First-principles data

Q: What does r2SCAN+rVV10 give for Mg3TeO6 in R3?
A: The volume is 10.5 Å³/atom.

Experiment gives CrCa2SbO6 (P21/c) a saturation moment per atom of 0.236 μB (powder, 5 K, magnetometry).
Q: What does r2SCAN+U+rVV10 give for double perovskite CrCa2SbO6?
A: The net magnetic moment is 0.30 μB/atom.

Q: What does DFT (PBE) give for NaCl-type GdO?
A: The largest atomic moment is 6.76 μB, the magnetisation is 0.00 T, the size of the spin polarisation at Fermi level is 0.0 % and the lead of parallel spins over the best other order is -34 meV per magnetic atom.

Q: What does r2SCAN meta-GGA give for AgCaAs in P-62m?
A: The net magnetic moment is 0.00 μB/atom.